Computed values

compound, symmetry, case, functional, calculated electronic band gap [eV], measured
Mo2RhNi8, C2/m, -, DFT-HSE06, 0.00, -
perovskite GeMgO3, -, -, DFT-HSE06, 4.99, "GeMgO3 (Pbca): optical gap 5.68 eV (polycrystal, 295 K, diffuse reflectance)"
Au3La4Pb, Pmm2, -, DFT-HSE06, 0.00, -
GePb3, Pmmn, -, TPSS, 0.00, -
Bi2GeO5, Cmc21, -, DFT-HSE06, 3.72, "Bi2GeO5 (orthorhombic, Cmc21): optical gap 3.35 eV (powder, nanostructure, from absorption edge near 370 nm, nanosheet microflowers, UV-vis diffuse reflectance)"
AsCaIn2, P4/mmm, -, AM05, 0.00, -
HfO3Sr, Cmcm, +2% uniaxial strain parallel to [100], HSEsol, 4.91, "unstrained HfO3Sr (cubic perovskite, Pm-3m): band gap 6.1 eV"
BiAsSe, Pnma, -, DFT-HSE06, 0.00, -